Task: estimate the r2SCAN meta-GGA result for stannite Cu2ZnGeS4 (space group I-42m) (+3% uniaxial strain along [001], other dimensions held).
Answer: theoretical minimum direct band gap 0.680 eV
Experiment gives unstrained Cu2ZnGeS4 (stannite, I-42m) a band gap of 2.25 eV (300 K, direct).

Q: What does HSE06 hybrid DFT give for In7GaP2As6 (space group Pmm2, no. 25) (under biaxial strain of -1% in the (001) plane)?
A: The theoretical minimum direct band gap is 0.708 eV.

Q: What does HSE06 hybrid DFT give for Li4HF3 (space group Pm-3m, no. 221) (uniaxial [111] strain of -0.75%)?
A: The theoretical minimum direct band gap is 8.662 eV, the strain energy E_s is 0.320 meV atom⁻¹ and the longitudinal stress in uniaxial tension (+) or compression (−) is -1.053 GPa.

Task: estimate the HSE06@PBE result for Ge3Si (space group C2/m, no. 12) (uniaxial [100] strain of +0.5%).
Answer: theoretical minimum direct band gap 1.099 eV

Task: estimate the r2SCAN+D3(BJ) result for Bi4Se7S (space group Cm, no. 8).
Answer: theoretical minimum direct band gap 1.041 eV

Task: estimate the HSE06 hybrid DFT result for Ga2Se2Te (space group I41md, no. 109) (under biaxial strain of +0.5% in the (100) plane).
Answer: theoretical minimum direct band gap 2.636 eV, m_h* (harmonic average over directions) 0.501 m_e, strain energy E_s 0.133 meV atom⁻¹ and average of the two in-plane principal stresses (tension taken as positive) 0.265 GPa

Task: estimate the HSEsol result for C6H16ClIN2Zn (space group C2/c, no. 15).
Answer: theoretical minimum direct band gap 5.837 eV

Q: What does GGA-PBEsol give for HgBe4S5 (space group I-4, no. 82)?
A: The theoretical minimum direct band gap is 3.153 eV.

Task: estimate the MS-PBEl result for SbRhF6 (space group R-3, no. 148).
Answer: theoretical minimum direct band gap 2.041 eV

Q: What does HSE06 hybrid DFT give for BaAgSb (space group P-6m2)?
A: The theoretical minimum direct band gap is 0.921 eV.

Q: What does GW (G0W0 from r2SCAN) give for Hg2Be3Se3Te2 (space group Cm, no. 8) (+2% strain along [010], no Poisson relaxation)?
A: The theoretical minimum direct band gap is 1.615 eV.

Q: What does r2SCANh give for beta-MgMoO4 (uniaxial [100] strain of +1.5%)?
A: The theoretical minimum direct band gap is 5.106 eV.
In the lab, unstrained MgMoO4 (C2/m) shows a band gap of 4.97 eV (single crystal, optical absorption edge).

Q: What does r2SCAN meta-GGA give for an ultrathin sheet of TiSn3Se8 (uniaxially strained in-plane by +1.5%, normal to a shortest lattice vector) (remark: doubtful: the gap is so narrow that the bands may be crossed or inverted)?
A: The theoretical minimum direct band gap is 0.759 eV.

Q: What does DD-r2SCANH give for RbInAsH (space group P63mc, no. 186)?
A: The theoretical minimum direct band gap is 1.563 eV.

Task: estimate the DSH result for NaP3O8 (space group C2/m) (-3% uniaxial strain along [001], other dimensions held).
Answer: theoretical minimum direct band gap 9.565 eV

Q: What does HSE06+D3 give for C16H8N2 (space group P-1, no. 2) (at a pressure of 1.5 GPa)?
A: The theoretical minimum direct band gap is 2.086 eV.

Task: estimate the GGA-PBEsol result for BaSrAl4S8 (space group C222, no. 21) (under biaxial strain of +2% in the (100) plane).
Answer: theoretical minimum direct band gap 3.786 eV

Task: estimate the GGA-PBEsol result for rock-salt YN (space group Fm-3m) (+1.6% biaxial strain in the (110) plane) (remark: doubtful: the gap is so narrow that the bands may be crossed or inverted).
Answer: theoretical minimum direct band gap 0.441 eV
In experiments on unstrained YN (Fm-3m), the smallest direct gap is 1.45 eV (powder, optical absorption edge).

Task: estimate the HSE06 hybrid DFT result for SrMgSSe (space group R3m, no. 160).
Answer: theoretical minimum direct band gap 3.659 eV

Task: estimate the HSEsol result for Ti2Fe2Rh2AlGa (space group P-4m2, no. 115).
Answer: theoretical minimum direct band gap 1.046 eV

Q: What does revTPSS give for F (space group I4/m) (at 4 GPa)?
A: The theoretical minimum direct band gap is 3.230 eV.

Q: What does MGGAC give for Cl (space group Cmce, no. 64)?
A: The theoretical minimum direct band gap is 3.659 eV.

Q: What does HSE06 hybrid DFT give for Cs2CaMn2Te4 (space group C2/m, no. 12)?
A: The theoretical minimum direct band gap is 2.933 eV and the maximum atom-resolved spin moment is 4.436 μ_B.

Task: estimate the HSE12s result for SrCdTi2N4 (space group P4mm, no. 99).
Answer: theoretical minimum direct band gap 1.605 eV

Task: estimate the WC result for ZnInAsSe (space group R3m) (+3% biaxial strain in the (0001) plane) (remark: doubtful: the gap is so narrow that the bands may be crossed or inverted).
Answer: theoretical minimum direct band gap 0.077 eV

Q: What does HSE06+D3 give for C4H12Al2B12Cl12 (space group P21/c) (at 3 GPa)?
A: The theoretical minimum direct band gap is 4.390 eV.

Q: What does HSE06 hybrid DFT give for beta-FeSi2 (+3% (100) biaxial strain, out-of-plane dimension fixed)?
A: The theoretical minimum direct band gap is 1.627 eV, the m_h* (harmonic average over directions) is 0.262 m_e, the strain energy E_s is 34.13 meV atom⁻¹ and the average of the two in-plane principal stresses (tension taken as positive) is 14.06 GPa.
As measured, unstrained FeSi2 (Cmce) has a hole mass of 0.9 m_e (multi-band fit to Udono's measured conductivity). As measured, unstrained FeSi2 (β, Cmce) has a smallest direct gap of 0.89 eV (85 K, optical measurements).

Task: estimate the DD-PBE0 result for zircon-type LuVO4 (space group I41/amd) (+0.5% uniaxial strain along [110]).
Answer: theoretical minimum direct band gap 4.941 eV
Experimentally, unstrained LuVO4 (I41/amd) has a band gap of 3.87 eV (luminescence excitation spectra).

Task: estimate the AM05 result for MoWO6 (space group P4mm) (-2% biaxial strain in the (001) plane) (remark: doubtful: the gap is so narrow that the bands may be crossed or inverted).
Answer: theoretical minimum direct band gap 0.129 eV

Q: What does HSE06 hybrid DFT give for HgAlInSe2Te2 (space group C2, no. 5)?
A: The theoretical minimum direct band gap is 1.633 eV and the m_h* (harmonic average over directions) is 0.294 m_e.

Q: What does HISS give for SrPbPCl (space group Pmm2)?
A: The theoretical minimum direct band gap is 1.940 eV and the median photon energy of the optical transitions is 4.607 eV.

Task: estimate the HSE06+D3(BJ) result for C12H16CdN2O8 (space group C2/m, no. 12).
Answer: theoretical minimum direct band gap 5.073 eV